| Compound | Space group | System | Method | Remark | Result | experiment |
|---|---|---|---|---|---|---|
| Pt5Sn2 | P4/mmm | gold-for-platinum substitution (12-fold site), substitution level 1/20 | r2SCAN meta-GGA | - | density of states within about 0.4 eV of the Fermi level 0.257 states/eV per atom | - |
| RbTlCdSe2 | C2/m | (010) surface, 4.4 Å film | HSE06 hybrid DFT | - | calculated band gap 2.71 eV | - |
| Fe4Co5Al3 | Imm2 | - | HSE06 hybrid DFT | doubtful | formation energy -0.42 eV per atom | - |
| MnB2TiO6 | R-3 | Al substituting for B, 7.14% Al | DFT (PBEsol) | - | net spin moment of the cell 35 μB; largest spin moment on one atom 4.202 μB | - |
| Sr2SnO4 | P42/ncm | Zr substituting for Sn, 1 in 4 | TASK | - | calculated widest gap near the Fermi level 4.755 eV; calculated gap between filled and empty levels 4.755 eV | undoped Sr2SnO4 (Cmce): optical gap = 4.6 eV (roughly, at an unstated temperature, by optical absorption) |
| wurtzite magnesium sulphide(11-20) slab | - | thickness t = 10.1 Å | r2SCAN meta-GGA | - | electron affinity 2.61 eV | - |
| ZrCoSi | Pnma | - | r²SCAN+rVV10 | - | formation energy -0.84 eV per atom | - |
| Co3NiSi8 | C2/m | neutral antisite cobalt on the silicon sublattice (site 4 of 4), 36 atoms per supercell | r2SCAN meta-GGA | doubtful | net spin moment of the cell 2.214 μB; largest spin moment on one atom 1.753 μB | - |
| Zn3Se2Te | Imm2 | antimony-for-selenium substitution, substitution level 1/10 | HSE06 hybrid DFT | doubtful: it includes the strain energy of another functional's geometry | substitution energy 2.81 eV | - |
| Ag2Cu3 | P42/m | Cd substituting for Cu (next to 6 Ag and 6 Cu), 1 in 18 | DFT (PBEsol) | - | lattice constant a 5.991 Å; lattice constant c 3.843 Å; mean distance from the doped site to its 12 nearest neighbours 2.759 Å; change in volume per atom 2.000 % | - |
| VW(100) slab | Cmmm | thickness t = 10.7 Å | DFT (PBEsol) | - | work function 3.87 eV | - |
| BaN3Cl | P21/m | neutral N-on-Cl antisite, 30-atom cell, from the pure elements | DFT (PBEsol) | - | formation energy 6.79 eV | - |
| CsAlSe2(110) slab | Ama2 | thickness t = 8.3 Å | PET-MAD-S 1.6+D3(BJ) (machine-learned potential) | - | surface energy 0.53 J/m² | - |
| Sn4OF6(001) slab | P212121 | thickness t = 8.0 Å | LAK | - | calculated band gap 3.89 eV | - |
| MnNi14As | P4/mmm | neutral Ni vacancy (site 3 of 5), 32-atom cell | PBEsol+DMFT | - | largest lasting moment of a d shell in the paramagnet 3.562 μB; largest instantaneous moment of a d shell 3.716 μB | - |
| MnP-type iridium monosilicide(010) slab | - | thickness t = 4.9 Å | r2SCAN meta-GGA | - | density of states within about 0.2 eV of the Fermi level 0.379 states/eV per atom | - |
| niobium monosulfide | P-3m1 | hafnium-for-niobium substitution, substitution level 1/18 | SG4 | - | density of states within about 0.4 eV of the Fermi level 0.592 states/eV per atom | - |
| NaMg7C12 | P1 | middle pair | DFT-LDA | doubtful: the cells may be in different spin or electronic states, so their differences needn't come from the stated change | calculated widest gap near the Fermi level 1.487 eV | - |
| Ca3Pt7Cu2 | C2/m | neutral antisite copper on the platinum sublattice (6-fold site), 36-atom supercell, referenced to the pure elements | HSE06 hybrid DFT | doubtful: it includes the strain energy of another functional's geometry | formation energy 0.51 eV | - |
| ScPdAuZn | F-43m | neutral antisite scandium on the palladium sublattice, 32 atoms per supercell | r2SCAN meta-GGA | - | mean outward shift of the defect site's first shell of neighbours 0.130 Å; largest shift of a host atom 0.155 Å | - |
| Li2Cu2TiS4(001) slab | I-42m | thickness t = 22.5 Å | DFT-LDA | - | calculated band gap 1.59 eV | - |
| Pt2Cu(001) slab | Cmcm | thickness t = 3.9 Å | r2SCAN meta-GGA | - | work function 5.47 eV | - |
| Ga4AlAsSb4 | Cm | - | HSE06 hybrid DFT | - | volume 27.7 Å³ per atom | - |
| Pd3Ag2S | P4132 | neutral S-on-Pd antisite, 24-atom cell | DFT (PBEsol) | - | density of states within about 0.4 eV of the Fermi level 0.324 states/eV per atom | - |
| La3PtTe2(100) slab | I4/mmm | thickness t = 4.5 Å | DFT (PBEsol) | - | work function 2.79 eV | - |
| K2CdGeSe4(100) slab | I-4 | thickness t = 7.5 Å | DFT (PBEsol) | - | electron affinity 3.84 eV | - |
| CoAgAl3 | P3m1 | - | r2SCAN meta-GGA | - | density of states within about 0.4 eV of the Fermi level 0.293 states/eV per atom | - |
| Cd3S2Te | P3m1 | (11-20) surface, 8.5 Å film | r²SCAN+rVV10 | - | electron affinity 4.07 eV | - |
| BaCaGa | P4/nmm | neutral O interstitial, 24-atom cell, from the pure elements | MACE-MPA-0 (machine-learned potential) | - | formation energy -4.86 eV | - |
| MgCu4Zn3 | P4/mmm | neutral zinc vacancy defect (site 2 of 3), 32-atom supercell, referenced to the pure elements | DFT (PBEsol) | - | formation energy 1.74 eV | - |
| Mg7TiH16 | Fm-3m | neutral Mg interstitial, 24-atom cell | r2SCAN meta-GGA | doubtful | spin polarisation near the Fermi level -24.61 %; largest spin moment on one atom 0.141 μB | - |
| Nb4N5 | I4/m | In substituting for Nb, 1 in 16 | AM05 | - | density of states within about 0.4 eV of the Fermi level 0.225 states/eV per atom | - |